DFT results

We ran DFT-LDA on In₄NAs₃ (#25) (under biaxial strain of +2% in the (010) plane) (remark: doubtful: the average over energy may be far from the value at the Fermi level itself, and can even change the other way) and found that its electronic DOS in a window of about ±0.2 eV centered on the Fermi energy is 0.057 states/eV per atom. When L12 Pt₃Mn (#221) is calculated with GGA-PBE, the lowest ω_opt(Γ) (< 0 if imaginary) is 116.2 cm^-1. When WMoSe₃Te (#156) (under biaxial strain of +2% in the (0001) plane) is calculated with PBE+D3(BJ), the E(ε) − E(0) is 9.977 meV atom⁻¹ and the average in-plane stress (tensile positive) is 3.858 GPa. We ran PBE0@PBE on Hg2BrI (I4mm) (+1% biaxial strain in the (110) plane) and found that its calculated E_gap is 2.86 eV. We ran GGA-PBE on silver chromium disulfide (AgCrS₂) (#160) (opposite spins on successive (0001) layers) (remark: doubtful: it includes the strain energy of another functional's geometry) and found that its ΔE vs. ferromagnetic start is -2.62 meV per Cr atom. We ran WC on Cs₂LiSbI₆ (#225) and found that its cell volume per atom is 40.0 Å3/atom. We ran GGA-PBE on IrCo3 (Cmc21) (+1.6% biaxial strain in the (001) plane) and found that its cell volume per atom is 12.2 Å3/atom. We ran GGA-PBE on La₂ScTiO₆ (#123) (under 2 GPa) and found that its electronic DOS in a window of about ±0.2 eV centered on the Fermi energy is 0.417 states/eV per atom and its spin polarization near the Fermi level is 19.05 %. We ran GGA-PBE on scandium niobate (ScNbO₄) (#14) and found that its calculated E_gap is 2.26 eV. When ScNbO4 (monoclinic wolframite-type, P2/c) is measured, the band gap is 4.8 eV (powder, UV-vis diffuse reflectance). We ran WC on BiCu₃S₃ (#148) (under biaxial strain of -1.6% in the (0001) plane) and found that its calculated direct gap Eg,dir is 0.838 eV. Measurements on BiCu3S3 (P212121) find a smallest direct gap of 1.18 eV (film, 80 K, optical absorption onset). When Mn₃ZnSSe₃ (#6) is calculated with PET-OMat-S (machine-learned potential) (remark: without LO-TO splitting), the highest optical phonon frequency at Γ is 270 cm^-1. When titania (TiO₂) (#180) (under biaxial strain of -1% in the (101̄0) plane) is calculated with optB88-vdW (remark: doubtful), the hole conductivity effective mass (directional harmonic mean) is 1.719 m_e. Experiment gives unstrained TiO2 (anatase, I41/amd) a hole mass of 0.8 m_e. When β-cuprous chloride is calculated with GGA-PBE (remark: without LO-TO splitting), the highest optical phonon frequency at Γ is 249 cm^-1. Experiment gives CuCl (F-43m) a highest zone-centre phonon of 173 cm⁻¹ (single crystal, 80 K, Raman). When MgGe₂SnO₅ (#156) is calculated with rev-vdW-DF2, the cell volume per atom is 15.0 Å3/atom. We ran r2SCAN meta-GGA on Pb₃Sn₂S₅ (#12) and found that its cell volume per atom is 25.8 Å3/atom. When WMoSe₄ (#187) (under biaxial strain of -1.2% in the (0001) plane) is calculated with GFN1-xTB (tight binding) (remark: doubtful: it relaxed to a cell whose proportions differ from the given one's by over 8%), the cell volume per atom is 18.9 Å3/atom.